DFT results

cubic BaTiO3 [Pm-3m] by DFT-PBE => mean atomic volume 13 Å3/atom; vs lab value: volume = 13.61 Å³/atom (diffraction)
Mo2CoNiSi2 [R-3m] by MACE-MPA-0 (machine-learned potential) (remark: doubtful: it relaxed to a cell whose proportions differ from the given one's by over 8%) => mean atomic volume 14 Å3/atom
fcc Cu, biaxially strained by -1% in the (001) plane by EAM (force field) => mean atomic volume 12 Å3/atom; vs lab value: unstrained Cu (Fm-3m): volume = 11.81 Å³/atom (diffraction)
Sn2Zn3O5 [R3m, rhombohedral] by MACE-MPA-0 (machine-learned potential) => mean atomic volume 15 Å3/atom
Zr2WMoS8 [Pm, monoclinic] by GFN1-xTB (tight binding) (remark: doubtful: it relaxed to a cell whose proportions differ from the given one's by over 8%) => mean atomic volume 19 Å3/atom
Si2GeSn [P3m1], at 2 GPa by MACE-MPA-0 (machine-learned potential) => mean atomic volume 24 Å3/atom
19H-SiC by DFT-PBE => mean atomic volume 10 Å3/atom; vs lab value: volume = 10.34 Å³/atom (diffraction)
SnPtS4 [C2/m, monoclinic], biaxially strained by -2% in the (100) plane by MACE-MPA-0+D3(BJ) (machine-learned potential) => mean atomic volume 21 Å3/atom
K4ZnCSe [R3m, rhombohedral], biaxially strained by -3% in the (0001) plane by PET-OMat-S (machine-learned potential) => mean atomic volume 31 Å3/atom
Na5NiSO2 [P4/mmm, tetragonal], biaxially strained by +2% in the (100) plane by MACE-MPA-0 (machine-learned potential) => mean atomic volume 20 Å3/atom; vs lab value: unstrained Na5NiSO2 (P4/mmm): volume = 18.99 Å³/atom (diffraction)
NbCo4Ni3Si4 [Pm] by DFT-PBEsol => mean atomic volume 11 Å3/atom
Cs2NaCoF6 [Fm-3m, cubic] by DFT-PBEsol => mean atomic volume 16 Å3/atom